DFT results

Q: What does SevenNet-0 (machine-learned potential) give for Ti2Ru2Co2ZnAl (space group P-4m2)?
A: The volume is 13.4 Å³ per atom.

Q: What does SevenNet-l3i5 (machine-learned potential) give for B2 CoSi (uniaxial strain ∥ [001]: +1.6%)?
A: The volume is 10.8 Å³ per atom.

Q: What does PBEsol give for IrRuRh4Ni2Al8 (space group Imm2)?
A: The volume is 13.0 Å³ per atom.

Q: What does rev-vdW-DF2 give for In2B3N4As (space group Imm2)?
A: The volume is 11.6 Å³ per atom.

Task: estimate the LDA result for potassium silver gold sulfide (K2AgAuS2) (space group C2/m).
Answer: volume 24.3 Å³ per atom

Task: estimate the r2SCAN+D3(BJ) result for uzonite (As4S5).
Answer: volume 25.2 Å³ per atom
Experiment gives it a volume of 25.16 Å³/atom (diffraction).

Q: What does PBEsol give for the Pd-Fe-Pt compound PdFe8Pt (space group Cmmm)?
A: The volume is 12.1 Å³ per atom.

Task: estimate the r²SCAN result for Ni2AgCu6Sn3 (space group Imm2) (at 20 GPa).
Answer: volume 12.7 Å³ per atom

Q: What does r²SCAN give for CuGe4Se3Te2 (space group I4mm)?
A: The volume is 23.2 Å³ per atom.

Task: estimate the PET-OMat-S (machine-learned potential) result for RuAg2O2F4 (space group C2/m) (remark: doubtful: it relaxed to a cell whose proportions differ from the given one's by over 8%).
Answer: volume 18.6 Å³ per atom

Task: estimate the HSE06 result for Sn3Ge3Se5Te (space group P4mm) ((001) biaxial strain, ε = +1.6%).
Answer: volume 26.8 Å³ per atom

Q: What does MS1 give for In3BN2P2 (space group P3m1) ((0001) biaxial strain, ε = -2.4%)?
A: The volume is 16.6 Å³ per atom.

Task: estimate the r²SCAN result for Nb2WTa5 (space group Imm2).
Answer: volume 17.7 Å³ per atom

Q: What does MACE-MPA-0 (machine-learned potential) give for the Y-Zn-Al compound Y4Zn2Al (space group R-3m)?
A: The volume is 25.3 Å³ per atom.

Task: estimate the PBEsol result for magnesium zinc hafnium oxide (MgZnHfO4) (space group Cm).
Answer: volume 12.9 Å³ per atom

Task: estimate the PBEsol result for Eu2Co3RuSi4 (space group C222).
Answer: volume 15.3 Å³ per atom

Q: What does HISS give for the Ta-Nb-Mo-Co compound TaNb2MoCo8 (space group P3m1) (remark: doubtful: the cell isn't fully relaxed)?
A: The volume is 13.6 Å³ per atom.

Q: What does PBEsol give for scandium indium sulfide (ScIn3S6) (space group R3)?
A: The volume is 21.7 Å³ per atom.

Task: estimate the rev-vdW-DF2 result for SbF3 (space group Ama2) (remark: doubtful).
Answer: volume 15.9 Å³ per atom
In the lab, SbF3 (Ama2) shows a volume of 16.76 Å³/atom (diffraction).

Q: What does rVV10 give for TiWS2Se2 (space group P-3m1) ((0001) biaxial strain, ε = -0.5%)?
A: The volume is 20.4 Å³ per atom.

Task: estimate the r2SCAN+D3(BJ) result for Ca2Al2Te5 (space group P-3m1).
Answer: volume 32.7 Å³ per atom

Task: estimate the PBEsol result for tungsten molybdenum chromium carbide (WMo2CrC4) (space group Imm2) (Imm2-ordered, unlike-pair fraction 44%).
Answer: volume 9.7 Å³ per atom

Task: estimate the PBEsol result for the Fe-Rh-Pt compound Fe2Rh5Pt (space group I4/mmm).
Answer: volume 13.3 Å³ per atom

Q: What does SOGGA give for Y2TaCo2 (space group Immm) (-1.5% biaxial strain in the (001) plane)?
A: The volume is 18.2 Å³ per atom.